Simulation summary

Zr₂Se in P6₃/mmc, nonmagnetic calculation by GGA-PBE → volume 21.6 Å³/atom; vs measured: Zr2Se (Pnnm): volume 19.91 Å³/atom (diffraction)
BaSr₂Zn₃Sn₃ in P6̄m2 by r²SCAN → volume 29.6 Å³/atom
Na2Si2O5 in Ccc2 by r²SCAN → volume 13.7 Å³/atom; vs measured: Na2Si2O5 (P21/c): volume 13.64 Å³/atom (diffraction)
defect chalcopyrite CdIn₂Te₄ in I4̄ by GGA-PBE → volume 37.3 Å³/atom; vs measured: volume 34.10 Å³/atom (diffraction)
Sc2PtC in P63/mmc by r²SCAN → volume 15.9 Å³/atom
BaGa2Se4 in P4/nbm by r²SCAN → volume 29.2 Å³/atom
CsBiF₆ in R3̄ by PBE0 → volume 30.9 Å³/atom
Bi₂O₃ in R3̄c, nonmagnetic calculation by r²SCAN → volume 16.2 Å³/atom; vs measured: Bi2O3 (P-421c): volume 16.91 Å³/atom (diffraction)
Fe2Sc2Mo2O13 in P312 by r²SCAN → volume 13.9 Å³/atom
Y3Co13B2 in P6/mmm by r²SCAN → volume 12.8 Å³/atom
Cr₃O₈ in C2/m by r2SCAN+rVV10 → volume 12.4 Å³/atom
RbSc₂Cl₆ in Fd3̄m, nonmagnetic calculation by r²SCAN → volume 31.4 Å³/atom
Li₂SiAs₂ in P2₁2₁2₁ by r2SCAN+rVV10 → volume 19.0 Å³/atom
Rb₂CaCl₄ in I4/mmm by r2SCAN+rVV10 → volume 32.6 Å³/atom
Be(BF4)2 in P-4 by r²SCAN → volume 11.8 Å³/atom
PbLuO2F in Pnma by r2SCAN+rVV10 → volume 16.1 Å³/atom